DFT results

| crystal | symmetry | case | experiment | method | remark | result |
|---|---|---|---|---|---|---|
| AlIr6Sc5 | Immm, No. 71 | - | - | HSE06 | - | formation energy -1.2 eV/atom |
| Li2HgSiSe3Te | P1 | P1 order with 67% unlike pairs | - | HSE06 | doubtful: it includes the strain energy of another functional's geometry | energy relative to the Cm order -8.795 meV/atom |
| BaMn2F6 | P-31m | - | - | PET-OMat-S (machine-learned potential) | without LO-TO splitting | highest zone-center phonon 393 cm-1 |
| GaCr2N | R-3m, No. 166 | - | - | MACE-MPA-0 (machine-learned potential) | without LO-TO splitting | highest zone-center phonon 434 cm-1 |
| ZrGeTe4 | Cmc21 | at 1.5 GPa | ZrGeTe4 (Cmc21): optical gap 0.5 eV (roughly, an indirect gap, at room temperature, from a Tauc plot, on bulk flakes) | rev-vdW-DF2 | doubtful: the gap is so narrow that the bands may be crossed or inverted | computed band gap 0.1 eV |
| FeCoMn4 | P21/m | on the lattice of FeCoNi4 | - | HSE06 | - | magnetic moment 3.2 μB/atom |
| Co6TiGe6 | P6/mmm, No. 191 | uniaxially strained by -0.75% along [0001] | - | r2SCAN | - | volume 13 Å³/atom |
| Ti2S | P63/mmc, No. 194 | - | - | LDA | - | density of states within about 0.2 eV of the Fermi level 0.676 states/eV per atom |
| L12 PtFe3 | Pm-3m, No. 221 | - | saturation moment per atom 2.24 μB (Cu3Au type, 0 K, ordered state) | LDA | - | magnetic moment 2.0 μB/atom |
| SnAg4Ba | F-43m, No. 216 | - | - | PET-OMat-S (machine-learned potential) | - | shear modulus (Hill average) 15.07 GPa; Young's modulus (Hill average) 41.33 GPa; elastic constant C11 68.67 GPa; elastic constant C12 45.74 GPa; elastic constant C44 18.11 GPa; Poisson's ratio (Hill average) 0.371 |
| CoC4N2H4I2 | Cmmm, No. 65 | - | - | HSE06 | doubtful | computed band gap 1.5 eV |
| PtNiSi2 | Pm | - | - | SevenNet-l3i5 (machine-learned potential) | - | volume 14 Å³/atom |
| TiZrBaO5 | C2/c, No. 15 | - | - | PBEsol | - | onset of strong absorption (10 per μm) 4.149 eV; reflectance at 589 nm 14.55 %; refractive index at 589 nm 2.234; extinction coefficient at 589 nm 0.000; refractive index at 193 nm 2.324; extinction coefficient at 193 nm 1.333 |
| RbTl2AsF6 | Fm-3m, No. 225 | - | - | HSE06 | - | volume 21 Å³/atom |
| Na2CsAsSe4 | I-42m, No. 121 | - | - | PET-MAD-S 1.6+D3(BJ) (machine-learned potential) | - | bulk modulus 22 GPa |
| Ni5Fe2V | I4/mmm, No. 139 | - | - | SCAN+rVV10 | doubtful | density of states within about 0.2 eV of the Fermi level 0.514 states/eV per atom; spin polarisation near the Fermi level -68.71 %; largest spin moment on one atom 2.856 μB |